Compound  Symmetry  Case  Method  Remark  Result  measured
312 MAX phase Ti$_{3}$C$_{2}$Ge  -  -  rSCAN  -  density of states within about 0.4 eV of the Fermi level 0.306 states/eV per atom  -
cubic K2SeBr6  Fm-3m  -  GGA-PBE  -  lattice constant a 10.69 Å; density 3.462 g/cm³; mean distance to the nearest neighbour 2.862 Å  a = 10.38 Å (K2PtCl6 type (J1_1))
wurtzite cadmium selenide  -  at the lattice parameters of CdS  Stillinger-Weber (force field)  -  lowest optical phonon at the zone centre (negative if imaginary) 76.77 cm⁻¹  -
Rb2MnGe2O6  C2221  -  PBE+U  -  formation energy -2.1 eV/atom  -
Sc$_{2}$Ge$_{2}$Te$_{5}$  P$\bar{3}$m1  uniaxially strained by -1% along [1$\bar{1}$00]  rev-vdW-DF2  -  mean transverse strain 0.236 %  -
Pt$_{4}$AlTlP$_{3}$I$_{3}$  P3m1  uniaxially strained by -1.5% along [0001]  GGA-PBE  -  density of states within about 0.4 eV of the Fermi level 0.418 states/eV per atom  -
LiMgAs  P4/nmm  -  PET-OMat-S (machine-learned potential)  -  volume 18 Å³/atom  -
Cd$_{3}$MgS$_{3}$Se  R3m  -  GGA-PBEsol  -  static dielectric constant 9  -
cubic potassium antimonide  Fm$\bar{3}$m  -  PBE+D3  -  mean electron effective mass 0.12 m_e  -
2H-tin disulfide  P$\bar{3}$m1  +1% strain along [1$\bar{1}$00], no Poisson relaxation  PBE+D3(BJ)  -  lowest optical phonon at the zone centre (negative if imaginary) 194.8 cm⁻¹  -
zinc-blende ZnS  F-43m  -  r2SCAN meta-GGA  -  mean electronic relative permittivity 5.430; long-wavelength refractive index (mean over directions) 2.330; birefringence (extraordinary less ordinary index) 0.000  electronic permittivity 5.13 (cubic), refractive index 2.37 (zincblende, average index); ZnS (wurtzite, P63mc): size of the birefringence 0.004 (single crystal, at 1400 nm)
hafnium titanate  C2  -1% equibiaxial strain in (001)  PET-OMat-S (machine-learned potential)  -  volume 13 Å³/atom  -
HfZr$_{2}$NbO$_{8}$  P$\bar{4}$m2  uniaxially strained by +2% along [100]  GGA-PBEsol  doubtful  density of states within about 0.4 eV of the Fermi level 0.252 states/eV per atom  -
Ga5AlN6  P31m  -  HSE06@PBE  -  calculated smallest direct gap 3.602 eV  -
Cs4Au6S5  P31m  at 1 GPa  r2SCAN meta-GGA  -  lattice constant a 10.25 Å; lattice constant c 5.179 Å; density 6.605 g/cm³; mean distance to the nearest neighbour 2.627 Å; shortest distance from Au to its first shell of neighbours 2.309 Å; longest distance from Au to its first shell of neighbours 2.316 Å  Cs4Au6S5 (P31m) at ambient pressure: a = 10.243, c = 5.29 Å (diffraction)
SrFeCO$_{2}$  P4/mmm  +2.4% equibiaxial strain in (100)  DFT-LDA  -  density of states within about 0.2 eV of the Fermi level 0.445 states/eV per atom; spin polarisation near the Fermi level -13.21 %; largest spin moment on one atom 1.919 μB; energy relative to the unstrained cell 10.95 meV/atom; mean in-plane stress, positive in tension 5.665 GPa  -